Calculated properties

We ran r²SCAN on Ba3SbBO3 (space group P63/mmc) and found that its cell volume per atom is 25 Å³ per atom.

When CaCuSi₂ (space group Cmcm, No. 63) is calculated with r²SCAN, the cell volume per atom is 17 Å³ per atom.

We ran r2SCAN+rVV10 on In2SnSe (space group I-42d) and found that its cell volume per atom is 33 Å³ per atom.

We ran r2SCAN+rVV10 on wurtzite-derived Zn₂PN₃ and found that its cell volume per atom is 10 Å³ per atom.

When MgIn (P4/mmm) is measured, the volume is 23.03 Å³/atom (diffraction). When MgIn (space group P4/mmm, No. 123) is calculated with r²SCAN, the cell volume per atom is 23 Å³ per atom.

In the lab, Ag2TiO3 (C2/c) shows a volume of 13.18 Å³/atom (diffraction). We ran HSE06 on silver titanate (Ag₂TiO₃) (space group C2/c, No. 15) and found that its cell volume per atom is 14 Å³ per atom.

When Ca₇Ag₁₆PdTe₁₆ (space group C2/m, No. 12) is calculated with HSEsol, the cell volume per atom is 26 Å³ per atom.

Measurements on BaYAgSe3 (Cmcm) find a volume of 26.36 Å³/atom (diffraction). When BaYAgSe₃ (space group Cmcm, No. 63) is calculated with r2SCAN+rVV10, the cell volume per atom is 27 Å³ per atom.

When PbMg₁₂Cd₃Te₁₆ (space group I-43m, No. 217) is calculated with HSEsol, the cell volume per atom is 34 Å³ per atom.

We ran r²SCAN on YMgAl (space group P-62m) and found that its cell volume per atom is 24 Å³ per atom.

We ran r2SCAN+rVV10 on Tm₆WO₁₂ (space group R-3, No. 148) and found that its cell volume per atom is 13 Å³ per atom.

In the lab, CrGeTe3 (R-3) shows a volume of 27.36 Å³/atom (270 K, diffraction). We ran r²SCAN on CrGeTe3 (space group R-3) and found that its cell volume per atom is 30 Å³ per atom.